Calculated properties

Experimentally, NaTaO3 (Pm-3m) has a volume of 12.15 Å³/atom (diffraction). According to LDA, cubic NaTaO3 [Pm-3m] has a V/N of 11.9 Å³/atom.

At the PET-OMAD-S (machine-learned potential) level, Au₃InGa₂Sb₂ [Pmm2] shows a V/N of 23.2 Å³/atom.

According to Stillinger-Weber (force field), Zn3S2Te [R3] has a V/N of 22.9 Å³/atom.

In experiments on Pd2Ga (Pnma), the volume is 14.43 Å³/atom (295 K, diffraction). According to GGA-PBE, Pd₂Ga [Pnma] has a V/N of 15.0 Å³/atom.

At the rVV10 level, ordered Sn₀.₅Ge₀.₅BrI [P2/m] shows a V/N of 35.4 Å³/atom.

At the SevenNet-l3i5 (machine-learned potential) level, Zr3Cu4Pb2 [P-62m] shows a V/N of 18.7 Å³/atom.

When Bi2Te3 (R-3m) is measured, the volume is 33.87 Å³/atom (diffraction). According to MACE-MPA-0+D3(BJ) (machine-learned potential), Bi2Te3 [R-3m] has a V/N of 33.9 Å³/atom.

According to SevenNet-l3i5 (machine-learned potential), ZnMnTe₂ [P312] (remark: not the ground state) has a V/N of 24.2 Å³/atom.